Simulation summary

La3Ni2S6 (I4/mmm) | DFT (r2SCAN) | volume: 22.0 Å^3/atom
In2F3 (C2/m) | DFT (r2SCAN) | effective mass of electrons: 0.63 m_e
cotunnite HfO2 (Pnma), ε_[010] = +1%, uniaxial | PET-MAD-S 1.6 (machine-learned potential) | strain energy E_s: 0.985 meV atom⁻¹ | uniaxial normal stress (compression negative): 3.048 GPa
Cd5ZnS3Se3 (P3m1), -2.25% biaxial strain in the (10-10) plane | DFT (r2SCAN) | volume: 25.6 Å^3/atom
LaAu2Li2 (I4/mmm) | HISS+SOC | computed energy gap: 0.00 eV
Mg4ZnSeTe4 (Cm), under biaxial strain of +2.25% in the (001) plane, other dimensions fixed | DFT-LDA | computed energy gap: 1.75 eV
MnB4 (Pnnm) | DFT (PBEsol) | volume: 7.1 Å^3/atom [measured: MnB4 (C2/m): volume = 7.33 Å³/atom (diffraction)]
HfNiGa (P-62m), biaxially strained by +1.5% in the (0001) plane | DFT (PBEsol) | volume: 15.3 Å^3/atom
Hf3PtS6Se2 (C2/m) | rev-vdW-DF2 | computed direct band gap: 0.672 eV
In5Ga3S8 (Pm) | DFT (PBEsol) (remark: doubtful) | hole effective mass (harmonic mean over directions): 0.567 m_e
SrCaMg4Al4N8 (P1) | DD-RSH-CAM | computed direct band gap: 4.035 eV
In5GaP4Sb2 (Pm) | PET-OMAD-S (machine-learned potential) | formation energy from the elements: -0.15 eV atom⁻¹
L10 TiRh, biaxially strained by -1% in the (001) plane | HSEsol | density of states N(E) averaged over approximately E_F ± 0.2 eV: 0.734 states/eV per atom | average Fermi velocity: 5.755 10⁵ m/s
Cd5Zn2STe6 (Cm) | DFT (PBEsol) | formation energy from the elements: -0.40 eV atom⁻¹
Ag3AsS4 (Pmn2_1), strained +2.25% in shear between [100] and [010] | PBEsol+D3(BJ) | computed energy gap: 0.54 eV
W2VSe6 (C2/m) | rev-vdW-DF2 | net magnetization: 0.06 μ_B/atom
SnGeSe2 (Pmn2_1) | rMS-RPBEl | computed energy gap: 0.57 eV
Mg3BN3 (P4/mmm), biaxially strained by -1% in the (001) plane | mBJ | threshold energy for strong absorption (10 per micrometer): 4.423 eV | optical reflectivity at a wavelength of 589 nm: 12.09 % | 589 nm refractive index: 2.064 | Im(ñ) at 589 nm: 0.048 | 193 nm refractive index: 2.275 | Im(ñ) at 193 nm: 0.462
Cd2SnSiAs4 (Ama2) | DFT (PBEsol) | computed energy gap: 0.00 eV
TiZr6Bi (P3) | MACE-MPA-0 (machine-learned potential) | shear modulus (VRH average): 30.49 GPa | Young's modulus (Voigt–Reuss–Hill average): 80.05 GPa | frequency of the highest optical mode at Γ in the computed cell: 166.8 cm^-1 | energy per atom referenced to the Pm-3 atomic arrangement: -1.867 meV atom⁻¹ | Poisson's ratio (Voigt–Reuss–Hill average): 0.313 | v_L (polycrystal): 3.902 km s⁻¹
SrGeCl6 (Fm-3m) | hybrid DFT (HSE06) | computed energy gap: 3.00 eV
SAsF3 (Pnma) | rev-vdW-DF2 (remark: doubtful: it relaxed to a cell whose proportions differ from the given one's by over 8%) | computed direct band gap: 2.239 eV
LiAu2Al (Fm-3m), lattice fixed to that of ZrAu2Al | DFT-LDA | density of states N(E) averaged over approximately E_F ± 0.2 eV: 0.288 states/eV per atom | average Fermi velocity: 11.72 10⁵ m/s
CaMgGa4 (P6/mmm) | PET-OMAD-S (machine-learned potential) | volume: 19.3 Å^3/atom
Li2TaO3 (C2/m), C2/m order | SevenNet-l3i5 (machine-learned potential) | formation energy from the elements: -2.35 eV atom⁻¹
Y4LuP5 (I4/m), biaxially strained by +3% in the (001) plane | PET-OMat-S (machine-learned potential) | strain energy E_s: 24.51 meV atom⁻¹ | mean in-plane normal stress in the tension-positive convention: 5.397 GPa
CdTiSi2O7 (C2) | QSGW | threshold energy for strong absorption (10 per micrometer): 6.635 eV | optical reflectivity at a wavelength of 589 nm: 7.728 % | 589 nm refractive index: 1.770 | Im(ñ) at 589 nm: 0.000 | 193 nm refractive index: 2.281 | Im(ñ) at 193 nm: 0.013
Ti2V2C3 (R3m), biaxially strained by +2% in the (0001) plane | LAK | density of states N(E) averaged over approximately E_F ± 0.2 eV: 0.366 states/eV per atom
ZrVSi (P-62m), lattice fixed to that of ZrTiSi | hybrid DFT (HSE06) | density of states N(E) averaged over approximately E_F ± 0.2 eV: 0.425 states/eV per atom | spin polarisation of the electronic states near the Fermi level: -54.06 % | maximum atom-resolved spin moment: 2.118 μB
HfPdNi2Si4 (Pm), -2.4% uniaxial strain along [001] | DFT (PBEsol) | distance from Pd to its farthest first-shell neighbor: 3.066 Å | mean ε_trans: 0.922 %
Zn3STe2 (P3m1) | GAM | effective mass of electrons: 0.12 m_e
Cd6ZnS2Se5 (R3m), -2.4% biaxial strain in the (0001) plane | hybrid DFT (HSE06) | computed direct band gap: 1.544 eV